DFT results

WSeTe (P-6m2, No. 187) | PBE+D3(BJ) | volumetric mass density 9.896 g/cm³ | mean nearest-neighbour (NN) spacing 2.629 angstrom | a-axis length 3.379 angstrom | c lattice constant 13.25 angstrom | avg. NN distance at the W site (6 neighbors) 2.629 angstrom
MoReSn2S8 (Pmm2, No. 25), -0.5% uniaxial strain along [001] | rev-vdW-DF2 | density of states within about 0.4 eV of the Fermi energy 0.332 states/eV per atom | E(ε) − E(0) 0.211 meV/atom | σ (uniaxial, tension positive) -0.605 GPa
TiMoRu3Co3 (P4mm, No. 99), at 6 GPa | WC | density of states within about 0.2 eV of the Fermi energy 1.134 states/eV per atom
GeSi2 (P3m1), +1% uniaxial strain along [0001] | PET-MAD-S 1.6 (machine-learned potential) | average volume per atom 21.1 Å³/atom
LiNbO3 (Amm2) | GW (G0W0 from PBE) | calculated Eg^dir 4.935 eV; vs expt.: LiNbO3 (R3c): smallest direct gap = 4.0 eV (single crystal, 298 K, direct transition)
tetragonal BaTiO3 (P4mm), +1% uniaxial strain along [100] | r²SCAN | E(ε) − E(0) 0.872 meV/atom | σ (uniaxial, tension positive) 2.149 GPa
Cs2Te3 (Cmc2_1, No. 36), +0.75% shear strain between [100] and [010] | r²SCAN | me* 0.43 m_0
RbCuMnN2 (P-4m2, No. 115), at 4.5 GPa | PET-OMat-S (machine-learned potential) | average volume per atom 15.5 Å³/atom
Fe3CoPdNi (Amm2, No. 38), -1.5% uniaxial strain along [001] | PBEsol | average volume per atom 11.6 Å³/atom
Pb3ZrTi2O9 (Pmm2, No. 25) | PBEsol0 | calculated Eg^dir 4.323 eV
HfTi2CN2 (P3m1, No. 156) | PBEsol | heat of formation -1.61 eV per atom
CaMgMn2Bi4 (Pmm2, No. 25) | LDA | max. atomic spin moment ms 3.283 μ_B
SnSi2Ge3 (Imm2) | MACE-MPA-0 (machine-learned potential) | average volume per atom 23.8 Å³/atom
MgBi2SnO6 (Cm, No. 8) | PBE | average volume per atom 14.5 Å³/atom
Zr2AlC MAX phase | LDA | heat of formation -0.72 eV per atom
stishovite (SiO2) (P42/mnm) | PBEsol (remark: doubtful) | total energy with respect to the P3221 structure 59.09 meV/atom
CaHgBr3 (R3c, No. 161) | PET-MAD-S 1.6 (machine-learned potential) | average volume per atom 33.1 Å³/atom
PbSiGe2 (P3m1, No. 156), +3% biaxial strain in the (0001) plane, other dimensions held | PBEsol | mean nearest-neighbour (NN) spacing 2.538 angstrom | shortest Si–neighbor distance in the first coordination shell 2.422 angstrom | longest Si bond length in the first coordination shell 2.714 angstrom
PbSi4C5 (I-4, No. 82) | LDA | calculated Eg 1.82 eV
NbP (P-6m2, No. 187), -0.75% biaxial strain in the (10-10) plane | r²SCAN (remark: without LO-TO splitting) | highest Γ-point phonon frequency 373 cm⁻¹; vs expt.: unstrained NbP (non-centrosymmetric body-centred tetragonal (NbAs type), I41md): highest zone-centre phonon = 389.2 cm⁻¹ (single crystal, 300 K, polarized micro-Raman)
ordered Zr0.75Hf0.25O2 (Amm2, No. 38), on the lattice of Zr3TiO8 | PBE | mean nearest-neighbour (NN) spacing 2.062 angstrom | avg. NN distance at the Hf site (4 neighbors) 2.059 angstrom
ordered Hf0.25Ti0.75O2 (Immm, No. 71) | PBEsol (remark: doubtful: it includes the strain energy of another functional's geometry) | heat of formation -3.29 eV per atom
Ti7TaSiC3 (Cm, No. 8), +4.5% shear strain between [001] and [010] | PBEsol | density of states within about 0.4 eV of the Fermi energy 0.689 states/eV per atom | E(ε) − E(0) 1.188 meV/atom | tangential stress 0.570 GPa
Sb2Te3, freestanding sheet | PBE | E_vac − E_CBM 4.36 eV
ordered Al0.5In0.5N (P3m1, No. 156) | GW (G0W0 from PBE) | calculated Eg^dir 1.913 eV; vs expt.: Al0.5In0.5N (alloy, wurtzite, P63mc): optical gap = 2.56 eV (film, sputtered on sapphire, degenerate n-type 10^20-10^21 cm-3, Burstein-Moss shifted)
Ag2GeO2 (C2/c, No. 15) | MACE-MPA-0 (machine-learned potential) | average volume per atom 16.4 Å³/atom
TiTa2NbN4 (R3m, No. 160), at 4 GPa | r²SCAN | a-axis length 3.064 angstrom | c lattice constant 30.31 angstrom | volumetric mass density 11.30 g/cm³ | mean nearest-neighbour (NN) spacing 2.155 angstrom | shortest Ta–neighbor distance in the first coordination shell 2.161 angstrom | longest Ta bond length in the first coordination shell 2.182 angstrom
AgLiTaNbO6 (R3, No. 146), -2% uniaxial strain along [0001] | MACE-MPA-0 (machine-learned potential) | average volume per atom 11.9 Å³/atom
Na2TaNbO6 (Fm-3m), +2% uniaxial strain along [110] | r²SCAN | volumetric mass density 5.566 g/cm³ | mean nearest-neighbour (NN) spacing 2.134 angstrom | shortest Nb–neighbor distance in the first coordination shell 1.969 angstrom | longest Nb bond length in the first coordination shell 1.984 angstrom | mean lateral strain ε_lat -0.580 %
Sr3HfTi2O9 (P4/mmm, No. 123), at 2.5 GPa | HSEsol | calculated Eg^dir 3.581 eV
Ti5Ge3 (P63/mcm), -3% uniaxial strain along [1-100] | PBEsol | mean lateral strain ε_lat 0.850 %
TiRu3Al6 (Amm2, No. 38), -1% biaxial strain in the (010) plane | PET-MAD-S 1.6 (machine-learned potential) | E(ε) − E(0) 2.913 meV/atom | ⟨σ∥⟩ (tension positive) -3.387 GPa